With rVV10, we obtain for VMnFeGa in F4̄3m, No. 216 a total magnetic moment per atom of 0.2 μ_B/atom. Experimentally, VMnFeGa (alloy, disordered L2_1-type Heusler, Fe/Mn mixed 50:50, Fm-3m) has a saturation moment per atom of 0.23 μB (5 K, isothermal magnetization).

With r2SCAN, we obtain for VTi2S2Se4 in P3m1 a total magnetic moment per atom of 0.1 μ_B/atom.

Calculations on Si₅Sn in Cmmm, No. 65 with PBEsol yield a density of states within about 0.2 eV of the Fermi energy of 0.469 states/eV per atom.

With PBEsol, we obtain for Mg₄RhHg₂Ag in R3̄m, No. 166 a V/N of 18 A^3/atom.

With SevenNet-l3i5 (machine-learned potential), we obtain for LaY2Co4Sn2 in C2/m a lowest Γ-point phonon frequency excluding acoustic modes (imaginary reported as negative) of 72.22 cm-1.

With PBEsol, we obtain for Sc₄N₂Se₃ in C2/m, No. 12 a theoretical Eg^dir of 1.243 eV.

Calculations on Rb₄MoS₄ in P4̄3m, No. 215 (+2.4% shear strain between [110] and [001]) with PBEsol yield a total magnetic moment per atom of 0.2 μ_B/atom.

With PBEsol, we obtain for CsAgAu₂Se₂ in C2/m, No. 12 (remark: doubtful) an electron effective mass of 0.40 m₀.

With HSE06+D3, we obtain for Sb₂Se₂Te in R3̄m, No. 166 a V/N of 29 A^3/atom. Experiment gives Sb2Se2Te (R3m) a volume of 28.79 Å³/atom (diffraction).

With PBEsol, we obtain for Rn in Fm-3m an electron effective mass of 0.37 m₀.

Calculations on FeTlO3 in R-3 (+1.5% shear strain between [1-100] and [11-20]) with PBEsol+DMFT yield a maximum dynamically screened moment of a d shell in the paramagnetic state of 2.825 Bohr magnetons and an instantaneous d-shell moment (maximum over sites) of 3.095 Bohr magnetons.

With r2SCAN, we obtain for Zr₆AlCrO₂ in Amm2, No. 38 (at 8 GPa) a V/N of 16 A^3/atom.

Calculations on Fe₃Sn in P6₃/mmc, No. 194 with PBEsol yield a total magnetic moment per atom of 1.6 μ_B/atom. When it is measured, the net moment is 1.7 μB/atom (at 2 K, by SQUID magnetometry, on a single crystal).

With vdW-DF-cx, we obtain for Ti3Se in Cmcm a density of states within about 0.2 eV of the Fermi energy of 0.810 states/eV per atom.

With HSE06, we obtain for CsMg₄SbBi₂ in P4/mmm, No. 123 a ΔHf of -0.5 eV per atom.

With HSE06+D3(BJ), we obtain for C2H6Zn in P21/c (remark: doubtful) a hole conductivity effective mass (directional harmonic mean) of 2.149 m₀.

With vdW-DF2, we obtain for ZrHf2N in P4/nmm a density of states within about 0.2 eV of the Fermi energy of 0.761 states/eV per atom.

Calculations on TiCoCu in I4mm, No. 107 (at 2.5 GPa) with r2SCAN yield a density of states within about 0.2 eV of the Fermi energy of 0.609 states/eV per atom, a mean magnitude of the group velocity on the Fermi surface of 2.680 10⁵ m/s, a spin polarization near the Fermi level of -45.67 % and a maximum local spin moment of 1.235 Bohr magnetons.

With MACE-MPA-0 (machine-learned potential), we obtain for Mg5CuNi2O8 in P4/mmm a V/N of 10 A^3/atom.

Calculations on CuC₂N₃ in Cmcm, No. 63 with HSE06+D3(BJ) yield a theoretical bandgap of 3.4 eV.

Calculations on YbMn₂Pb₂ in I4/mmm, No. 139 with r2SCAN (remark: not the ground state; doubtful: it relaxed to a cell whose proportions differ from the given one's by over 8%) yield a V/N of 25 A^3/atom.

Calculations on Tl₂ZnF₄ in I4/mmm, No. 139 with HSE06 yield a unit-cell edge length a of 4.153 angstrom, a c-axis lattice parameter of 14.21 angstrom, a crystal density of 7.455 g/cc and an average nearest-neighbor distance of 2.293 angstrom. In the lab, it shows a = 4.105, c = 14.1 Å (K2NiF4 type).

Calculations on HgCoS2 in P63/mmc with r2SCAN yield a ΔHf of -0.3 eV per atom.

Calculations on Ti12Cu3Ni in I4/mmm (-1% uniaxial strain along [110]) with r2SCAN yield a density of states within about 0.4 eV of the Fermi energy of 1.014 states/eV per atom, an E_strain of 0.463 meV per atom and an applied uniaxial stress (σ > 0 for tension) of -0.986 GPa.

With r2SCAN, we obtain for Ta₅Ru in C2/m, No. 12 (-1% biaxial strain in the (001) plane) a V/N of 17 A^3/atom.

With PBEsol, we obtain for Ag₃PS₄ in P4̄3m, No. 215 a ΔHf of -0.2 eV per atom.

With vdW-DF3-opt2, we obtain for Ti₂Rh in I4/mmm, No. 139 (at 2.5 GPa) a density of states within about 0.2 eV of the Fermi energy of 0.473 states/eV per atom and a mean magnitude of the group velocity on the Fermi surface of 4.133 10⁵ m/s.

Calculations on HfTa₂Fe₃ in P4/mmm, No. 123 with mBEEF yield a density of states within about 0.2 eV of the Fermi energy of 0.609 states/eV per atom, a spin polarization near the Fermi level of 58.07 % and a maximum local spin moment of 1.437 Bohr magnetons.

Calculations on cubic NaNbO₃ with PBEsol (remark: doubtful) yield an electron effective mass of 0.38 m₀.

Calculations on Rh₅MgAl₄ in P4/mmm, No. 123 with PET-OMat-S (machine-learned potential) yield a Hill-averaged shear modulus GH of 97.26 GPa, a VRH-averaged elastic modulus E of 244.6 GPa, an elastic modulus C11 of 304.3 GPa, an elastic modulus C12 of 109.0 GPa, an elastic modulus C13 of 102.8 GPa and an elastic modulus C33 of 275.2 GPa.

Calculations on cubic antiperovskite Ca3GeO in Pm-3m with SCAN yield an absorption edge at α = 10 μm⁻¹ of 1.083 eV, an optical reflectance for 589 nm light of 35.49 %, a real refractive index (589 nm) of 3.349, an optical extinction coefficient at a wavelength of 589 nm of 1.361, a real refractive index (193 nm) of 1.137 and an optical extinction coefficient at a wavelength of 193 nm of 1.436.

Calculations on InAl₃P₄ in Amm2, No. 38 (+2% biaxial strain in the (100) plane, other dimensions held) with WC yield an E_strain of 10.03 meV per atom and an average in-plane stress (tensile positive) of 3.503 GPa.